Calculations on Sr2HfNbO6 in P4/mmm with AM05 yield a calculated band gap of 0.0 eV. With PET-OMat-S (machine-learned potential), we obtain for Mo1 O6 W1 in Fm-3m a shear modulus (Hill average) of 117.9 GPa, a Young's modulus (Hill average) of 296.8 GPa, an elastic constant C11 of 538.0 GPa, an elastic constant C12 of 38.58 GPa, an elastic constant C44 of 67.54 GPa and a Poisson's ratio (Hill average) of 0.259. With PBE+U, we obtain for Ca2 Mo1 Ni1 O6 in Fm-3m a largest spin moment on one atom of 1.704 μB. Calculations on In6AlGaS8 in Amm2 (+2.4% biaxial strain in the (010) plane) with HSE06@PBE yield a calculated band gap of 1.3 eV. Calculations on Co1 F6 Na3 in P2_1/c with r²SCAN yield a net magnetic moment of 0.4 μB/atom. Calculations on MgCdGa4O8 in F-43m (+1% biaxial strain in the (001) plane) with PBE yield a volume of 11 Å³/atom. With LDA, we obtain for 3R-NbS2 in R3m a volume of 18 Å³/atom. With rSCAN, we obtain for tetragonal SrC2 in I4/mmm a volume of 19 Å³/atom. In experiments on it, the volume is 19.09 Å³/atom (diffraction). Calculations on V4Ni4SnSi3 in P-43m with PET-OMat-S (machine-learned potential) yield a formation energy of -0.3 eV/atom. With HSE06@PBE, we obtain for a sheet of MoSSe a calculated band gap of 2.0 eV. With PET-MAD-S 1.6 (machine-learned potential), we obtain for Hf2 Se3 Te1 in P-3m1 (P3m1 order with 12% unlike pairs) (remark: doubtful: it includes the strain energy of another functional's geometry) an energy relative to the P3m1 order with 25% unlike pairs of 2.670 meV/atom. With SevenNet-0 (machine-learned potential), we obtain for Ge5Si in Imm2 (+1% biaxial strain in the (001) plane, other dimensions held) an energy relative to the unstrained cell of 1.698 meV/atom and a mean in-plane stress, positive in tension of 1.143 GPa. Calculations on magnesite (MgCO3) (+2% biaxial strain in the (0001) plane) with PBE yield a strain normal to the (0001) plane of -1.413 %. Calculations on Cd5 Co5 Sr2 in P-6m2 with SevenNet-l3i5 (machine-learned potential) yield a volume of 20 Å³/atom. With PBEsol, we obtain for Co1 Ir1 Si4 in R-3m (at 1.5 GPa) a volume of 14 Å³/atom. With HSE06, we obtain for TiO2-II in Pbcn a calculated band gap of 4.2 eV. Measurements on TiO2 (Pbcn) find a band gap of 3.18 eV (powder, nanostructure, valence-loss EELS and UV-VIS diffuse reflectance).